| crystal | symmetry | system | measured | theory | volume [Å³ per atom] |
|---|---|---|---|---|---|
| Sb$_2$PAs | P$\bar{4}$m2 | - | - | GGA-PBEsol | 28 |
| Ge$_2$Si | C2/m | - | - | PET-OMAD-S (machine-learned potential) | 22 |
| InSc$_2$N$_3$ | C2/m | - | - | PET-OMAD-S (machine-learned potential) | 12 |
| Ni$_6$PtMn | P4/mmm | - | - | MACE-MPA-0 (machine-learned potential) | 12 |
| Ge$_6$SiC$_3$ | R3m | - | - | vdW-DF2 | 19 |
| InGaN2 | P-4m2 | - | - | GFN1-xTB (tight binding) | 15 |
| PtSn4-type Sn$_4$Ir | - | - | Sn4Ir (I41/acd): volume 22.66 Å³/atom (diffraction) | PET-MAD-S 1.6 (machine-learned potential) | 23 |
| Pb$_2$Si$_3$ | C2/m | - | - | r²SCAN | 27 |
| In$_3$Pt$_2$Sc | R3m | - | - | WC | 22 |
| Hf$_2$CN | Pmmm | - | - | SevenNet-l3i5 (machine-learned potential) | 12 |
| Tl$_2$Ge$_2$Cl$_3$Br$_3$ | P$\bar{4}$m2 | at 0.5 GPa | - | PET-OMat-S (machine-learned potential) | 31 |
| GeSi$_3$O$_8$ | C2/m | -0.8% biaxial strain in the (001) plane | - | GGA-PBEsol | 8 |
| WMoO6 | P4/mmm | at 5 GPa | - | MACE-MPA-0 (machine-learned potential) | 14 |
| Sn$_4$GeSi$_3$ | Pm | -3% uniaxial strain along [010] | - | PET-OMAD-S (machine-learned potential) | 27 |
| Mg$_3$CdS$_3$Se | P3m1 | - | - | PET-MAD-S 1.6+D3(BJ) (machine-learned potential) | 24 |
| Sn$_3$GeSi | R3m | - | - | GGA-PBE | 30 |